Q: What does DFT (PBEsol) give for CSiO4 (I4_1md)?
A: The bulk elastic modulus is 152 GPa.

Q: What does DFT (PBE) give for Li2SrMgP2O8 (P-3)?
A: The lowest ω_opt(Γ) (< 0 if imaginary) is 90.36 1/cm.

Q: What does PET-OMat-S (machine-learned potential) give for Pt2PdNiSi4 (Pm)?
A: The bulk elastic modulus is 162 GPa.

Task: estimate the DFT (PBEsol) result for NaCaHfNbO6 (F-43m).
Answer: calculated Eg 2.55 eV

Q: What does DFT (PBEsol) give for HfZrV2Si2Ge2 (Pmm2)?
A: The longest Zr bond length in the first coordination shell is 2.945 angstrom.

Task: estimate the PW91 result for CuTaO3 (R-3c).
Answer: harmonic mean of the directional hole effective masses 2.853 m0

Task: estimate the SevenNet-l3i5 (machine-learned potential) result for Mn3FeF8 (P2/m).
Answer: bulk elastic modulus 78 GPa

Task: estimate the DFT-LDA result for MnAl4 (Im-3m) (in the unit cell of MnGa4) (remark: doubtful).
Answer: D(E) averaged from about 0.4 eV below to about 0.4 eV above EF 0.529 states/eV per atom

Q: What does PBE+D3(BJ) give for tin disulfide (SnS2) (P6_3/mmc) (remark: doubtful)?
A: The atomic volume is 21.9 A^3/atom.

As measured, CsMn2P2 (I4/mmm) has an ordered moment of 2.94 μB (for Mn, at 3.5 K, by neutron diffraction, on a powder).
Q: What does DFT (PBEsol) give for CsMn2P2 (I4/mmm) (alternating spin-up and spin-down (110) planes)?
A: The D(E) averaged from about 0.4 eV below to about 0.4 eV above EF is 1.062 states/eV per atom, the maximum atom-resolved spin moment is 1.431 μ_B and the E − EFM (FM-initialized reference) is 165.9 meV per Mn atom.

Q: What does r2SCAN meta-GGA give for La2Mn3Ir3Ge4 (P2/m) ((001) in-plane biaxial strain of +0.75%)?
A: The D(E) averaged from about 0.4 eV below to about 0.4 eV above EF is 0.540 states/eV per atom, the spin polarization around the Fermi energy is -13.55 % and the maximum atom-resolved spin moment is 3.225 μ_B.

Task: estimate the HSE06@PBE result for MgCdZn2S4 (Pm).
Answer: calculated lowest direct band-gap energy E_dir 2.933 eV

Task: estimate the SCAN result for TaNbSe5 (Cm).
Answer: calculated Eg 0.60 eV

Task: estimate the WC result for InGaN2 (P-4m2).
Answer: bulk elastic modulus 149 GPa

Task: estimate the LAK result for MgSnSb2 (Ima2) (remark: doubtful: it includes the strain energy of another functional's geometry).
Answer: formation energy from the elements 0.11 eV atom⁻¹

Q: What does rev-vdW-DF2 give for ZnCuO2 (P4mm) (remark: doubtful)?
A: The D(E) averaged from about 0.4 eV below to about 0.4 eV above EF is 0.301 states/eV per atom.